First-principles data

Compound	Space group	System	Method	Remark	Ionization potential (IP) [eV]	measured
Hf2ZrS2Se4	-	neutral Hf vacancy in a sheet, 27-atom cell	TASK	doubtful: the cell, or its vacuum, may be too small for this result	6.34	-
Cs₃K₂AuAs₂ (cesium potassium gold arsenide)	-	(112̄0) surface slab, about 9 Å thick (on the ordered crystal's own axes), with Cu for the outermost Au	DFT (PBEsol)	-	2.21	-
Rb2ReBr6	Fm-3m	(111) surface, 12.1 Å film	r2SCAN meta-GGA	not the ground state	5.87	-
RaTe	-	(110) film, about 13 Å thick, with Ba for the outermost Ra	TASK	-	3.93	-
gamma-cesium lead iodide	-	(010) facet, 9.5 Å film	DFT (PBEsol)	-	5.67	CsPbI3 (orthorhombic perovskite, Pnma): ionisation energy 6.25 eV (film, UPS with fitted band onset)
NiTeO₄	Imma, no. 74	(110) facet, 6.4 Å film	r2SCAN meta-GGA	not the ground state	6.18	-
WMoSeTe₃	-	2D slab	WC	doubtful	5.10	-
thorium nitride fluoride	R3̄m, no. 166	(101̄0) facet, 6.9 Å film	r2SCAN meta-GGA	-	4.20	-
SrPS₄	P1̄, no. 2	(010) facet, 12.7 Å film	HSE12	-	7.35	-
RbSb₂Se₄	P1̄, no. 2	(001) facet, 9.3 Å film	r2SCAN meta-GGA	-	5.25	-
ReSTe	P1̄, no. 2	2D slab, 1 layer	HSEsol	-	5.55	-
Cd4HgSeTe4	Imm2	(100) surface, 4.5 Å film	HSE06 hybrid DFT	-	5.87	-